r²SCAN and HSE06 predicts that AuP2O6 (C2/c) has an ε_inf of 2.83, an ε_ionic of 2.23, a refractive index n of 1.68, a birefringence of 0.240, a sub-gap reflectivity R of 0.065 and an electronic polarizability of 11.7 Å³ per formula unit.

HSE06 hybrid DFT gives antifluorite Rb2Te an ε_inf of 3.18, a refractive index n of 1.78, a birefringence of 0.000, a sub-gap reflectivity R of 0.079 and an electronic polarizability of 15.3 Å³ per formula unit.

HSE06 hybrid DFT predicts that MgFeGe2O6 (C2/c) has an ε_inf of 3.40, a refractive index n of 1.85, a birefringence of 0.046, a sub-gap reflectivity R of 0.088 and an electronic polarizability of 11.8 Å³ per formula unit.

HSE06 hybrid DFT gives BiTaO4 (Pnc2) an ε_inf of 5.15, a refractive index n of 2.27, a birefringence of 0.231, a sub-gap reflectivity R of 0.151 and an electronic polarizability of 11.4 Å³ per formula unit.

Measurements on DyTaO4 (M'-type fergusonite, P2/a, P2/c) find an electronic permittivity of 4.66 (ceramic, 300 K, infrared reflectivity fit). HSE06 hybrid DFT predicts that DyTaO4 (C2/c) has an ε_inf of 4.10, a refractive index n of 2.03, a birefringence of 0.109, a sub-gap reflectivity R of 0.115 and an electronic polarizability of 8.90 Å³ per formula unit.

r2SCAN meta-GGA gives Cs7Au5O2 (Immm) an ε_inf of 4.23, an ε_ionic of 5.54, a refractive index n of 2.06, a birefringence of 0.072, a sub-gap reflectivity R of 0.120 and an electronic polarizability of 62.2 Å³ per formula unit.

In experiments on MgMoO4 (C2/m), the refractive index is 1.83 (powder, at 589 nm, middle principal value, grain immersion in white light). HSE06 hybrid DFT gives MgMoO4 (Cmcm) an ε_inf of 3.13, a refractive index n of 1.77, a birefringence of 0.030, a sub-gap reflectivity R of 0.077 and an electronic polarizability of 7.79 Å³ per formula unit.

r²SCAN+U and HSE06 predicts that Zn2FeTa2O8 (C2/c) has an ε_inf of 4.24, an ε_ionic of 13.2, a refractive index n of 2.06, a birefringence of 0.074, a sub-gap reflectivity R of 0.120 and an electronic polarizability of 18.3 Å³ per formula unit.

HSE06 hybrid DFT gives LiYS2 (R-3m) an ε_inf of 5.14, a refractive index n of 2.27, a birefringence of 0.170, a sub-gap reflectivity R of 0.150 and an electronic polarizability of 11.3 Å³ per formula unit.

HSE06 hybrid DFT gives ZnBe3Te4 (P-43m) an ε_inf of 6.93, a refractive index n of 2.63, a birefringence of 0.000, a sub-gap reflectivity R of 0.202 and an electronic polarizability of 30.6 Å³ per formula unit.

HSE06 hybrid DFT predicts that Ca3P6O6N8 (P-3) has an ε_inf of 3.44, a refractive index n of 1.86, a birefringence of 0.080, a sub-gap reflectivity R of 0.090 and an electronic polarizability of 28.2 Å³ per formula unit.

HSE06 hybrid DFT gives KLaP4O12 (P21) an ε_inf of 2.49, a refractive index n of 1.58, a birefringence of 0.017, a sub-gap reflectivity R of 0.050 and an electronic polarizability of 20.2 Å³ per formula unit.

HSE06 hybrid DFT predicts that WMoTe2S2 (P-6m2) has an ε_inf of 13.6, a refractive index n of 3.68, a birefringence of 1.534, a sub-gap reflectivity R of 0.328 and an electronic polarizability of 24.9 Å³ per formula unit.

r2SCAN meta-GGA predicts that RbAu (Pm-3m) has an ε_inf of 5.39, an ε_ionic of 3.09, a refractive index n of 2.32, a birefringence of 0.000, a sub-gap reflectivity R of 0.158 and an electronic polarizability of 9.76 Å³ per formula unit.

r²SCAN+U and HSE06 gives AgCrF6 (P-1) an ε_inf of 3.14, an ε_ionic of 3.87, a refractive index n of 1.77, a birefringence of 0.221, a sub-gap reflectivity R of 0.077 and an electronic polarizability of 10.2 Å³ per formula unit.

HSE06 hybrid DFT gives GeSi2As3 (C2/m) an ε_inf of 9.90, a refractive index n of 3.15, a birefringence of 0.474, a sub-gap reflectivity R of 0.268 and an electronic polarizability of 24.8 Å³ per formula unit.